Q: What does PET-MAD-S 1.6 (machine-learned potential) give for trigonal thallium indium sulfide Tl7InS4 in P3m1, No. 156?
A: The S-wave velocity of the polycrystalline material is 1.101 km/s and the elastic Debye temperature θ_D is 117.2 K.

Task: estimate the r²SCAN result for orthorhombic indium aluminum phosphide InAl2P3 in Imm2, No. 44 (+2.4% biaxial strain in the (001) plane).
Answer: average volume per atom 22.5 Å3/atom

Task: estimate the PET-OMAD-S (machine-learned potential) result for cubic SrPt4Ag intermetallic in F-43m, No. 216.
Answer: ν (Hill average) 0.311, polycrystalline P-wave velocity 3.997 km/s, S-wave velocity of the polycrystalline material 2.092 km/s and elastic Debye temperature θ_D 265.8 K

Q: What does LDA give for cubic silicon tetrafluoride (SiF4) in I-43m, No. 217 (at 8 GPa)?
A: The average volume per atom is 10.7 Å3/atom.
In the lab, SiF4 (I-43m) at ambient pressure shows a volume of 15.83 Å³/atom (diffraction).

Task: estimate the r2SCANh result for tetrarooseveltite (bismuth arsenate).
Answer: average volume per atom 12.5 Å3/atom
In the lab, it shows a volume of 12.58 Å³/atom (diffraction).

Q: What does GGA-PBEsol give for orthorhombic SrPbBrCl3 in Pmm2, No. 25?
A: The E_f is -1.81 eV/atom.

Q: What does r2SCAN+SOC give for LaLiAuAg in R3m?
A: The calculated bandgap is 0.00 eV.

Task: estimate the HSE result for orthorhombic lanthanum sulfide (La2S3) in Pnma, No. 62.
Answer: average volume per atom 25.0 Å3/atom
Experiment gives it a volume of 25.78 Å³/atom (diffraction).

Q: What does r²SCAN give for tetragonal Sb2CrO2Te3 in I4/mmm, No. 139 (on the lattice of Sb2CrO2Se3)?
A: The density of electronic states g(E) within roughly 0.2 eV on either side of the Fermi level is 0.403 states/eV per atom, the spin polarization near the Fermi level is 30.91 % and the largest local magnetic moment (spin contribution) is 3.063 μ_B.

Q: What does GGA-PBEsol give for tetragonal Ba2Sr2Zn intermetallic in P4/mmm, No. 123 (remark: doubtful)?
A: The resistivity ρ at 300 K is 105.3 micro-ohm cm.

Task: estimate the PET-OMAD-S (machine-learned potential) result for SrSnS2 in P4/mmm (remark: without LO-TO splitting).
Answer: highest optical phonon frequency at Γ 232 1/cm

Task: estimate the HSE result for tetragonal cesium gold cadmium iodide Cs2AuCdI in P4/nmm, No. 129 (at 8 GPa).
Answer: frequency of the lowest Γ-point optical mode (negative values denote imaginary frequencies) 19.47 1/cm

Task: estimate the HSE result for cubic RbSrMg4 intermetallic in F-43m, No. 216 (on the lattice of BaSrMg4) (remark: doubtful).
Answer: density of electronic states g(E) within roughly 0.2 eV on either side of the Fermi level 0.780 states/eV per atom

Q: What does MACE-MPA-0+D3(BJ) (machine-learned potential) give for zircon-type yttrium orthovanadate (+1.5% shear strain between [001] and [100])?
A: The E_strain is 0.388 meV/atom and the τ_shear is 0.608 GPa.

Q: What does MS-PBEl give for infinite-layer SrCuO2 in P4/mmm?
A: The E_f is -1.67 eV/atom.

Task: estimate the PBEsol+D3 result for monoclinic MgBeGe2As2P2 in C2, No. 5.
Answer: E_f -0.22 eV/atom

Task: estimate the OFR2 result for tetragonal lithium zinc aluminum selenide LiZn2AlSe4 in I-4, No. 82.
Answer: average electron effective mass 0.18 m0

Task: estimate the r²SCAN result for Hf5ZrRh4Cu2 in I4/mmm.
Answer: mass density 12.31 g/cm^3, average nearest-neighbor distance 2.808 angstrom, unit cell dimension a 4.624 angstrom, c-axis lattice parameter 19.20 angstrom, mean bond length at the Hf site for 8-fold coordination 2.810 angstrom and mean bond length at the Zr site for 8-fold coordination 2.824 angstrom

Task: estimate the optB88-vdW result for orthorhombic SrSnSSe in Pmm2, No. 25.
Answer: E_f -1.54 eV/atom

Task: estimate the HSE result for NiSn in P63/mmc (-1.5% uniaxial strain along [0001]) (remark: without LO-TO splitting).
Answer: highest optical phonon frequency at Γ 277 1/cm

Q: What does GGA-PBEsol give for trigonal BaLaCd2Sn2 intermetallic in P-3m1, No. 164?
A: The ρλ along the c-axis is 109.3 10⁻¹⁶ Ω m².

Task: estimate the PET-OMat-S+D3(BJ) (machine-learned potential) result for triclinic aluminum gallium selenide AlGa3Se8 in P1, No. 1.
Answer: average volume per atom 24.9 Å3/atom

Task: estimate the r²SCAN result for NaGaH4 in F-43m.
Answer: average volume per atom 13.6 Å3/atom
When NaGaH4 (Cmcm) is measured, the volume is 13.32 Å³/atom (diffraction).

Task: estimate the optB88-vdW result for InGeSbSe4 in R3m (+2.25% shear strain between [11-20] and [0001]).
Answer: E_strain 0.734 meV/atom and τ_shear 0.395 GPa